| formula | space group | system | expt. | functional | volume per atom [Å³/atom] |
|---|---|---|---|---|---|
| CuInW2O8 | C2/c, No. 15 | (001)-plane biaxial strain: +0.5% | unstrained CuInW2O8 (C2/c): volume = 11.68 Å³/atom (diffraction) | AM05 | 12 |